Calculated properties

* rutile TiO2, Ga atom occupying a Ti lattice site, 1 in every 8 substituted: GGA-PBEsol substitution energy 5.53 eV
* Cd6SSe4Te [No. 156], neutral vacancy on the Cd sublattice (site 3 of 6), 36-atom simulation cell: r²SCAN (remark: doubtful) net spin moment of the cell 0.222 μB, largest spin moment on one atom 0.027 μB
* LiSbSe2 [P4/nmm]: PBE+D3(BJ) (remark: doubtful: the cell is unstable against strain in DFT) elastic constant C11 96.51 GPa, elastic constant C12 43.21 GPa, elastic constant C13 16.21 GPa, elastic constant C33 65.52 GPa, elastic constant C44 -43.02 GPa
* ordered Zr0.2Ti0.8N [No. 166], neutral native N interstitial, 40-atom simulation cell: WC density of states within about 0.4 eV of the Fermi level 0.376 states/eV per atom
* γ-P3N5, (100)-oriented surface, slab thickness = 5.2 Å: GGA-PBEsol surface energy 2.82 J/m2
* ScIn3O6 [No. 146], Ga atom occupying an In lattice site (site 1 of 3), 1 in every 9 substituted: HSEsol calculated widest gap near the Fermi level 3.441 eV, calculated gap between filled and empty levels 3.441 eV
* Ga3Al3As2PSb3 [No. 157], (10-10)-oriented surface, slab thickness = 6.3 Å: PBE+D3 electron affinity 4.55 eV
* NaNCO [No. 160]: SevenNet-0 (machine-learned potential) formation energy -1.02 eV/atom; vs experiment: formation enthalpy = -405 kJ/mol (298.15 K, critically evaluated thermochemical data)
* Zr2Ir [I4/mcm], Si substituting for Ir, 1 in 8: r²SCAN density of states within about 0.4 eV of the Fermi level 1.079 states/eV per atom
* MgCdZn2S4 [No. 160], Al atom occupying a Zn lattice site (site 2 of 2), 1 in every 8 substituted: GGA-PBE (remark: doubtful) substitution energy 0.70 eV
* InGa2P2As [No. 44]: GGA-PBE formation energy -0.32 eV/atom
* Ti2MoAl [Fm-3m]: GGA-PBE (remark: doubtful: it includes the strain energy of another functional's geometry) formation energy -0.30 eV/atom
* MnAu4 [No. 87], (110)-oriented surface, slab thickness = 9.1 Å: GGA-PBEsol density of states within about 0.2 eV of the Fermi level 0.394 states/eV per atom, spin polarisation near the Fermi level -18.25 %, largest spin moment on one atom 3.965 μB
* α-quartz SiO2 [P3221], (0001) surface, 10.9 Å film: PBE+D4 ionization energy 8.35 eV; vs experiment: SiO2 (amorphous): ionisation energy = 9.4 eV
* TiSi2 [Immm], (010) surface, 15.4 Å film: GGA-PBE surface energy 1.81 J/m2
* GaAl2As3 [No. 44], (010)-oriented surface, slab thickness = 12.1 Å: HSE06@PBE calculated band gap 1.71 eV
* Ga2TeSe [P63mc], sheet, 2 layers: revTPSS mean electron effective mass 0.15 m_e
* TiMoN2 [No. 156], In atom occupying a Mo lattice site (site 2 of 2), 1 in every 8 substituted: r²SCAN substitution energy 3.35 eV
* LaZnSbO [No. 129], (100)-oriented surface, slab thickness = 8.4 Å: optB88-vdW ionization energy 2.94 eV
* zinc-blende NbN, (110)-oriented surface, slab thickness = 6.7 Å: GGA-PBE mean distance to the nearest neighbour 1.997 Å, distance between the film's outermost nuclei 5.283 Å, shortest distance between two atoms 1.944 Å
* HfSnSi2O8 [No. 35], Cl atom occupying an O lattice site (site 4 of 4), 1 in every 16 substituted: GGA-PBE substitution energy 3.76 eV
* InAl2N2As [No. 156], (11-20)-oriented surface, slab thickness = 7.0 Å: r²SCAN+D3(BJ) electron affinity 4.44 eV
* Ga2AlP2Sb [Imm2], under -2.25% of biaxial strain in the (001) plane ({001} on the underlying tetragonal axes): PBE0 calculated widest gap near the Fermi level 2.058 eV, calculated gap between filled and empty levels 2.058 eV
* InGaNAs [No. 156]: PET-OMat-S (machine-learned potential) formation energy -0.10 eV/atom